DFT results

M06-SX predicts that InAlSb$_{2}$ (P-4m2, tetragonal) (at a pressure of 2 GPa) has a calculated E$_{g}$^dir of 1.612 eV.
DFT-LDA gives 3R-WS$_{2}$ (R3m, rhombohedral) (shear strain of +4.5% between the [11-20] and [0001] directions) a calculated E$_{g}$^dir of 1.902 eV. Measurements on unstrained WS2 (3R, R3m) find a smallest direct gap of 2.06 eV (77 K, A exciton transition energy, exciton binding not added).
DD-r²SCANH predicts that TiO$_{2}$ (C2/m, monoclinic) has a calculated E$_{g}$^dir of 4.667 eV. In experiments on TiO2 (anatase, I41/amd), the smallest direct gap is 3.5 eV.
HSE gives CuInGeS$_{4}$ (I-4, tetragonal) (biaxially strained by +1% in the (100) plane) a calculated E$_{g}$^dir of 2.332 eV.
DSH predicts that Sr$_{2}$Sc$_{2}$Si$_{2}$PN$_{5}$ (P1, triclinic) has a calculated E$_{g}$^dir of 3.729 eV.
DFT-LDA predicts that ScInN$_{2}$ (R-3m, rhombohedral) has a calculated E$_{g}$^dir of 2.437 eV.
GW (G₀W₀@r²SCAN) gives Al$_{4}$S$_{4}$BrClI$_{2}$ (P1, triclinic) a calculated E$_{g}$^dir of 4.074 eV.
HSE gives CaB2SiO6 (R-3) (+2% biaxial strain in the (11-20) plane, other dimensions held) a calculated E$_{g}$^dir of 7.851 eV.
DD-r²SCANH gives InAl2N3 (I-4m2) (-3% uniaxial strain along [110]) a calculated E$_{g}$^dir of 3.392 eV.
MS-PBEl predicts that Ca$_{2}$ThS$_{4}$ (Cmmm, orthorhombic) has a calculated E$_{g}$^dir of 3.071 eV.
DFT-LDA predicts that Zn$_{2}$InAl$_{3}$O$_{8}$ (R-3m, rhombohedral) has a calculated E$_{g}$^dir of 3.176 eV.
GW (G₀W₀@r²SCAN) gives HgGa2Se4 (P-42m) a calculated E$_{g}$^dir of 1.766 eV. In experiments on HgGa2Se4 (thiogallate, I-4), the smallest direct gap is 1.95 eV (300 K, optical).
DSH predicts that KScS$_{2}$ (P-3m1, trigonal) has a calculated E$_{g}$^dir of 4.165 eV.
mBJ gives Na2MgCdAs2 (P-4m2) a calculated E$_{g}$^dir of 1.455 eV.
WC predicts that MgCdTe$_{2}$ (R3m, rhombohedral) (uniaxial [0001] strain of -3%, laterally clamped) has a calculated E$_{g}$^dir of 1.210 eV.
DFT-LDA gives MgZnO$_{2}$ (P-6m2, hexagonal) (biaxially strained by +1% in the (10-10) plane) a calculated E$_{g}$^dir of 1.991 eV. In experiments on MgZnO2 (alloy, P63mc), the band gap is 4.5 eV (film).
DD-r²SCANH predicts that Pb4ZnS3Se2 (I4mm) has a calculated E$_{g}$^dir of 1.578 eV.
GW (G₀W₀@PBE) predicts that 1T-HfS$_{2}$ (P-3m1, trigonal) (at a pressure of 4 GPa) has a calculated E$_{g}$^dir of 2.615 eV.
HSE predicts that MgP$_{2}$O$_{6}$ (P-31m, trigonal) has a calculated E$_{g}$^dir of 8.608 eV.
HLE17 gives HfZr$_{2}$S$_{2}$Se$_{2}$Te$_{2}$ (Cm, monoclinic) ((001) biaxial strain, ε$_{∥}$ = +2.4%, ε$_{⊥}$ = 0) (remark: doubtful: the gap is so narrow that the bands may be crossed or inverted) a calculated E$_{g}$^dir of 0.071 eV.
SCAN+rVV10 predicts that ZrOSe (P4/nmm, tetragonal) has a calculated E$_{g}$^dir of 0.991 eV.
HISS gives Al$_{2}$STe$_{2}$ (Imm2, orthorhombic) a calculated E$_{g}$^dir of 3.761 eV, a shear modulus (VRH average) of 17.86 GPa, a polycrystalline Young's modulus (Hill) of 43.22 GPa, a Poisson's ratio (Voigt–Reuss–Hill average) of 0.210, a longitudinal wave speed c$_{L}$ in a polycrystal of 3.546 km s⁻¹ and a speed of sound (shear waves, polycrystal) of 2.149 km s⁻¹.
GGA-PBEsol predicts that BeZn$_{3}$O$_{4}$ (I-42m, tetragonal) (at a pressure of 5 GPa) has a calculated E$_{g}$^dir of 1.645 eV.
B3LYP predicts that coesite (SiO$_{2}$) (C2/c, monoclinic) (biaxially strained by -0.5% in the (010) plane) has a calculated E$_{g}$^dir of 8.299 eV. In the lab, unstrained SiO2 (P42/mnm) shows an optical gap of 8.75 eV (single crystal, 290 K, optical absorption threshold).